Computed values

* SnSb2Te4 (R-3m, No. 166), substitutional As impurity at the Te site (As(Te)) (6-fold site), 1 out of 16: rev-vdW-DF2 cell parameter a 4.327 Å, c lattice constant 41.15 Å, mean distance between the dopant and its 6 nearest neighbours 2.989 Å, relative change in mean atomic volume -2.517 %
* B1 ZrC: DFT-PBE cell parameter a 4.711 Å, ρ 6.560 g/cm3, mean nearest-neighbour (NN) spacing 2.355 Å, minimum interatomic distance 2.355 Å [experiment: a = 4.694 Å, density 6.51 g/cm³]
* SnSi3Ge4 (Pmm2, No. 25): DFT-PBEsol cell parameter a 4.019 Å, lattice parameter b 8.045 Å, c lattice constant 5.687 Å
* RuGe (Pm-3m, No. 221): DFT-PBEsol cell parameter a 2.997 Å, ρ 10.71 g/cm3, mean nearest-neighbour (NN) spacing 2.595 Å, minimum interatomic distance 2.595 Å
* InGaO3 (R-3, No. 148), substitutional Si impurity at the Ga site (Si(Ga)), 12.5% Si doping: DFT-PBEsol cell parameter a 5.225 Å, c lattice constant 14.18 Å, mean distance between the dopant and its 6 nearest neighbours 1.840 Å, relative change in mean atomic volume -0.201 %
* Sn3Ge4Si5 (P3m1, No. 156), substitutional Ga impurity at the Sn site (Ga(Sn)) (next to 3 Si and 1 Sn), 11.1% Ga doping: DFT-PBEsol cell parameter a 4.044 Å, c lattice constant 20.27 Å, mean distance between the dopant and its 4 nearest neighbours 2.451 Å, relative change in mean atomic volume -1.373 %
* LiOH (P4/nmm, No. 129), biaxially strained by -1% in the (001) plane: PBE+D3(BJ) cell parameter a 3.471 Å, c lattice constant 4.107 Å [experiment: unstrained LiOH (P4/nmm): a = 3.553, c = 4.348 Å (298 K, X-ray powder diffraction)]
* Ge3Si (P63mc, No. 186), substitutional As impurity at the Ge site (As(Ge)) (next to 1 Ge and 3 Si), 1-in-24 doping, with -1.6% equibiaxial strain parallel to (0001): DFT-PBEsol cell parameter a 3.903 Å, c lattice constant 13.09 Å, mean distance between the dopant and its 4 nearest neighbours 2.449 Å, relative change in mean atomic volume 0.161 %
* NaCl-type HfC, substitutional Nb impurity at the Hf site (Nb(Hf)), 6.25% Nb doping: DFT (LDA) cell parameter a 4.568 Å, mean distance between the dopant and its 6 nearest neighbours 2.254 Å, relative change in mean atomic volume -0.670 %
* Ta3Mo3C4Si2 (P-3m1, No. 164): DFT-PBE cell parameter a 3.131 Å, c lattice constant 17.68 Å
* TiSi (Cmmm, No. 65), substitutional Nb impurity at the Ti site (Nb(Ti)), 6.25% Nb doping: DFT-PBEsol cell parameter a 3.594 Å, lattice parameter b 4.172 Å, c lattice constant 3.789 Å, mean distance between the dopant and its 12 nearest neighbours 2.752 Å, relative change in mean atomic volume 0.648 %
* NbWMo2S8 (Pmm2, No. 25), substitutional I impurity at the S site (I(S)) (site 4 of 4), 1 out of 16: PBE+D3(BJ) cell parameter a 3.204 Å, lattice parameter b 12.25 Å, c lattice constant 5.551 Å, mean distance between the dopant and its 3 nearest neighbours 2.745 Å, relative change in mean atomic volume 3.371 %